Simulation summary

Cs2PdF6 (Fm-3m, No. 225), (110) slab, 6.3-Å-thick slab by GGA-PBEsol => mean distance to the closest neighbouring atom 2.164 Å, vertical distance between the film's topmost and bottommost nuclei 5.529 Å, smallest interatomic separation 1.912 Å
AlBAs2 (R3m, No. 160), (11-20) slab, 9.2-Å-thick slab by GGA-PBEsol => surface formation energy 0.65 J/m2
Nb3CN2 (P-6m2, No. 187), hafnium atom occupying a niobium lattice site (next to 3 C and 3 N), 1/12 substitution by PW91 (remark: doubtful: it includes the strain energy of another functional's geometry) => ΔE_sub 0.12 eV
Bi4Se5Te (C2/m), sheet, 1 layer by LDA => E_vac − E_VBM 6.09 eV
Nb, neutral lattice vacancy, 32-atom supercell, referenced to the pure elements by GFN1-xTB (tight binding) => E_f 0.59 eV [experiment: Nb (bcc, Im-3m): vacancy formation energy 2.6 eV (positron annihilation)]
InGa2P3 (Imm2), (010) surface, 17.7 Å film by GGA-PBEsol => mean distance to the closest neighbouring atom 2.372 Å, vertical distance between the film's topmost and bottommost nuclei 16.41 Å, smallest interatomic separation 2.323 Å
Li2FeCoP2 (P-4m2, No. 115), sodium atom occupying a lithium lattice site, 1/8 substitution by GGA-PBE => N(E) within ~0.4 eV of EF 0.325 states/eV per atom
SbAsO4, nitrogen atom occupying an oxygen lattice site (site 3 of 3) in a sheet, 1/16 substitution by GGA-PBEsol => conduction band minimum below the vacuum level 5.84 eV
ordered InSe0.5S0.5 (P6_3mc, No. 186), two-dimensional (2D) nanosheet, 1L by PBEsol+D3(BJ) (remark: doubtful) => conduction band minimum below the vacuum level 4.66 eV
ZrNF (P2_1/c, No. 14), (001) slab, 5.3-Å-thick slab by PET-OMAD-S (machine-learned potential) => surface formation energy 2.14 J/m2
Mn3Sn (P63/mmc) by r²SCAN (remark: doubtful) => N(E) within ~0.2 eV of EF 0.924 states/eV per atom, spin polarization near the Fermi level -16.71 %
ZrMoCN (P3m1, No. 156) by AM05 => N(E) within ~0.2 eV of EF 0.374 states/eV per atom, average band velocity magnitude at EF 3.815 10⁵ m/s
ordered In0.75Ga0.25N (Pm, No. 6), aluminum atom occupying a gallium lattice site, 1/4 substitution by PBE+D3 (remark: doubtful: it includes the strain energy of another functional's geometry) => ΔE_sub -1.78 eV
TiN, (001) slab, 19.1-Å-thick slab by MEAM (force field) => surface formation energy 1.30 J/m2
SnSi2CGe2 (Cm, No. 8), (010) slab, 3.7-Å-thick slab by LDA => conduction band minimum below the vacuum level 4.23 eV
KCl, (110) slab, 13.3-Å-thick slab by rSCAN => E_vac − E_VBM 6.13 eV [experiment: KCl (Fm-3m): ionisation energy 8.6 eV (slow-electron absorption)]
ordered GaSe0.5S0.5 (P3m1, No. 156), two-dimensional (2D) nanosheet, 3 ML by r²SCAN (remark: doubtful) => E_vac − E_VBM 5.88 eV
TiMoAl4 (Amm2), Zn substituting for Al (site 3 of 4), 1 in 24 by r²SCAN => unit-cell parameter a 3.997 Å, b lattice parameter 3.826 Å, lattice constant c 11.96 Å, average distance from the impurity site to the 12 nearest atoms 2.800 Å, relative change in mean atomic volume -0.250 %
V2O5 (Pmmn), (010) surface, 5.8 Å film by LDA => conduction band minimum below the vacuum level 5.51 eV [experiment: V2O5 (Pmmn): electron affinity 6.46 eV]
Fe2PtPd (I4/mmm, No. 139) by r²SCAN+rVV10 => N(E) within ~0.2 eV of EF 0.577 states/eV per atom, average band velocity magnitude at EF 4.836 10⁵ m/s, spin polarization near the Fermi level -51.72 %, largest local magnetic moment (spin contribution) 3.187 μ_B
AgCu2Al2 (R3m, No. 160), mercury atom occupying an aluminum lattice site (next to 3 Ag, 6 Al and 3 Cu), 1/14 substitution by vdW-DF-C09 => N(E) within ~0.4 eV of EF 0.318 states/eV per atom
ordered Cd0.5Hg0.5Se0.25Te0.75 (R3m, No. 160), (11-20) slab, 6.9-Å-thick slab by r²SCAN => surface formation energy 0.23 J/m2
InTe (Fm-3m, No. 225), (110) slab, 4.4-Å-thick slab by GGA-PBEsol => mean distance to the closest neighbouring atom 2.932 Å, vertical distance between the film's topmost and bottommost nuclei 2.800 Å, smallest interatomic separation 2.932 Å
TaTi3Si4 (Pmmm, No. 47) by SCAN => N(E) within ~0.4 eV of EF 0.539 states/eV per atom
LiAg3O2 (Ibam, No. 72) by GGA-PBE => volume per atom 14.5 Å³/atom [experiment: volume 14.10 Å³/atom (diffraction)]
PbFCl-type ZrOS, (100) slab, 9.0-Å-thick slab by PET-OMat-S (machine-learned potential) => surface formation energy 0.77 J/m2
ScInO3 (R3c, No. 161), (11-20) slab, 10.8-Å-thick slab by r²SCAN => conduction band minimum below the vacuum level 4.26 eV
ordered Hf0.25Zr0.25Ti0.5O2 (Pmmm, No. 47) by GGA-PBE => volume per atom 11.8 Å³/atom
CsI3 (Pnma) by MACE-MPA-0 (machine-learned potential) => formation energy -1.03 eV/atom [experiment: formation enthalpy -361 kJ/mol (orthorhombic)]
Y2Sc2InN5 (C2/m) by GGA-PBE => unit-cell parameter a 10.94 Å, b lattice parameter 3.339 Å, lattice constant c 8.193 Å, ρ 5.724 g/cm3, mean distance to the closest neighbouring atom 2.304 Å, β (conventional cell) 118.7 °
trigonal Te (P3121), (0001) surface, 11.9 Å film by HSEsol => E_vac − E_VBM 5.79 eV [experiment: Te (P3121): ionisation energy 4.9 eV (sum of gap and electron affinity)]
ZrMoSe4 (Cm, No. 8), two-dimensional (2D) nanosheet, 1L by PBE+D3(BJ) => energy of cleavage 0.56 J/m2